Computed values

hybrid DFT (HSE06) run on fergusonite LaNbO4 (C2/c), As substituting for Nb, 1 in 4 (remark: doubtful: the cell's symmetry or starting geometry may have kept it from a lower structure) finished: unit cell dimension a = 7.568 Å, lattice constant b = 11.69 Å, c-axis lattice parameter = 5.351 Å, volume change per atom = 0.096 %
GAM run on A15 Cr₃Ge, W substituting for Cr (W_Cr), 1 out of 24 (remark: doubtful: it includes the strain energy of another functional's geometry) finished: substitution energy = 0.5 eV
DFT (LDA) run on Sc₂InN₃ (C2/c), neutral Sc vacancy (V_Sc) (site 1 of 2), 36 atoms/cell (remark: doubtful: the moment doesn't fit the electron count, so bands are partly filled on this k-mesh) finished: total spin magnetic moment of the cell = 1.665 μ_B, largest local magnetic moment (spin contribution) = 0.264 μ_B
DFT (r2SCAN) run on LaPtCu₄ (P6̄m2), Ag substituting for Pt (Ag_Pt), 1 out of 6 finished: unit cell dimension a = 5.195 Å, c-axis lattice parameter = 4.184 Å, average distance from the dopant site to its 6 nearest neighbors = 2.615 Å, volume change per atom = 0.629 %
hybrid DFT (HSE06) run on MgIn₂HfO₆ (R3), neutral interstitial H atom (Hᵢ), 40 atoms/cell finished: theoretical widest gap in the density of states around E_F = 3.818 eV, theoretical ε(lowest unoccupied) − ε(highest occupied) = 0.000 eV
DFT (r2SCAN) run on BaO₂ (Cmce), neutral Ba vacancy (V_Ba) (site 2 of 2), O-rich case, periodic cell with 24 atoms finished: formation energy E_f = 1.3 eV
DFT (PBEsol) run on Mo₈Cr(110) (I4/mmm), 13.1 Å slab finished: surface formation energy = 3.1 J m⁻²
SevenNet-0 (machine-learned potential) run on Mg₂HfIn (P4/mmm), Ga substituting for In (Ga_In), 1 out of 8 finished: substitution energy = -0.3 eV
TPSS run on YbBi₂O₄Cl (P4/mmm), neutral Cl self-interstitial (Clᵢ), 32 atoms/cell (remark: doubtful: the average over energy may be far from the value at the Fermi level itself, and can even change the other way) finished: density of states within about 0.4 eV of the Fermi energy = 0.385 states/eV per atom
r2SCAN+D3(BJ) run on Mg3Zn4S2Se5 (R3m), neutral Mg vacancy (next to 1 S and 3 Se), 42-atom cell (remark: doubtful: the moment doesn't fit the electron count, so bands are partly filled on this k-mesh) finished: total spin magnetic moment of the cell = 1.887 μ_B, largest local magnetic moment (spin contribution) = 0.355 μ_B
DFT (r2SCAN) run on Cr₂MoVN₄(112̄0) (P6̄m2), 6.9 Å slab (remark: doubtful) finished: density of states within about 0.2 eV of the Fermi energy = 0.375 states/eV per atom, electron spin polarization in an energy window around E_F = 62.21 %
DFT (r2SCAN) run on Zr₅Sb₃Se (P6₃/mcm), neutral Sb vacancy (V_Sb), 36 atoms/cell finished: avg. 1NN radial relaxation around the defect (+ outward, − inward) = -0.035 Å, maximum host-atom displacement Δr_max = 0.163 Å
PET-OMat-S (machine-learned potential) run on Co3Tl2O8 (C2/m) finished: Hill shear modulus = 56.15 GPa, polycrystalline Young's modulus (Hill) = 148.5 GPa, maximum zone-centre vibrational frequency of the computational cell = 594.8 1/cm, ν (Hill average) = 0.323, polycrystalline longitudinal sound velocity = 5.182 km s⁻¹, speed of sound (shear waves, polycrystal) = 2.651 km s⁻¹
DFT (PBEsol) run on Y₂RuCo (Fm3̄m) finished: enthalpy of formation = -0.2 eV per atom
hybrid DFT (HSE06) run on Na5InS4 (P21/m), Al substituting for In, 1 in 4 finished: theoretical widest gap in the density of states around E_F = 3.227 eV, theoretical ε(lowest unoccupied) − ε(highest occupied) = 3.227 eV
HISS run on GeO2 (C2/m), (001) surface, 10.6 Å film finished: theoretical smallest direct gap = 5.818 eV [expt.: bulk GeO2 (rutile, P42/mnm): band gap 4.68 eV (10 K, optical absorption)]
DD-PBE0 run on Pb₃O₄ (Pbam), P substituting for O (P_O) (3-fold site), 1 out of 16 finished: theoretical widest gap in the density of states around E_F = 0.878 eV, theoretical ε(lowest unoccupied) − ε(highest occupied) = 0.000 eV [expt.: undoped Pb3O4 (red lead, P42/mbc): band gap 2.25 eV]
DFT (PBEsol) run on SrAg₅In (I4̄m2) finished: density of states within about 0.2 eV of the Fermi energy = 0.365 states/eV per atom, Hill shear modulus = 23.54 GPa, polycrystalline Young's modulus (Hill) = 64.15 GPa, elastic stiffness coefficient c11 = 110.1 GPa, elastic stiffness coefficient c12 = 66.99 GPa, elastic stiffness coefficient c13 = 51.18 GPa
M06-SX run on Be₃Zn₃SeTe₅ (P3m1) finished: theoretical widest gap in the density of states around E_F = 2.069 eV, theoretical ε(lowest unoccupied) − ε(highest occupied) = 2.069 eV
hybrid DFT (HSE06) run on SnTaNbO₆ (Cm), neutral O vacancy (V_O) (site 5 of 6), 27 atoms/cell finished: avg. 1NN radial relaxation around the defect (+ outward, − inward) = -0.065 Å, maximum host-atom displacement Δr_max = 0.410 Å
LDA+SOC run on Fe3Pt2Ni (C2/m), (100) surface, 6.4 Å film finished: magnetization M = 1.6 μ_B/atom
hybrid DFT (HSE06) run on Y₂PtAs₂, (112̄0)-oriented film, about 8 Å thick, orientation given in the ordered crystal's axes, with silver in place of the outermost platinum finished: work function φ = 3.5 eV
DFT (r2SCAN) run on Ti₃Pd₄ (R3̄), Cu substituting for Pd (Cu_Pd) (8-fold site), 1 out of 16 finished: substitution energy = 0.9 eV
DFT (r2SCAN) run on Ag2InGaS4 (C2/m) finished: unit cell dimension a = 6.436 Å, lattice constant b = 3.717 Å, c-axis lattice parameter = 14.82 Å, mass density = 4.950 g cm⁻³, mean NN distance = 2.394 Å, average distance from In to its 6 nearest neighbors = 2.588 Å
DFT (PBEsol) run on MnSe (P63mc) (remark: not the ground state) finished: volume = 25 Å^3/atom [expt.: volume 24.70 Å³/atom (diffraction)]
r2SCAN+rVV10 run on MgPtCuIn (F4̄3m), Pd substituting for Cu (Pd_Cu), 1 out of 8 finished: substitution energy = -1.1 eV
DFT (PBEsol) run on CeNiB₄ (I4/mmm), neutral Ni vacancy (V_Ni), 24-atom simulation cell, with respect to the elemental phases finished: formation energy E_f = 2.7 eV
HISS run on SnGe7 (Pm), neutral Ge vacancy (site 9 of 14), 32-atom cell (remark: doubtful: a label or description may not fit the structure that was computed) finished: density of states within about 0.4 eV of the Fermi energy = 0.129 states/eV per atom
WC run on ordered Cd₀.₅Zn₀.₅S₀.₃₇₅Se₀.₆₂₅ (P3m1) (remark: doubtful: it includes the strain energy of another functional's geometry) finished: enthalpy of formation = -0.6 eV per atom
PBEsol+DMFT run on A15 Fe (Pm-3n) finished: maximum long-time d-shell magnetic moment in the paramagnetic phase = 1.862 μ_B, largest unscreened (instantaneous) d-shell local moment = 2.413 μ_B
PBEsol+DMFT run on Fe3Pt2Pd (P2/m), (001) surface, 6.5 Å film finished: maximum long-time d-shell magnetic moment in the paramagnetic phase = 2.850 μ_B, largest unscreened (instantaneous) d-shell local moment = 2.983 μ_B
r2SCAN+SOC run on RuIrCuAl (P4mm), Pd substituting for Cu (Pd_Cu), 1 out of 8 finished: density of states within about 0.4 eV of the Fermi energy = 0.679 states/eV per atom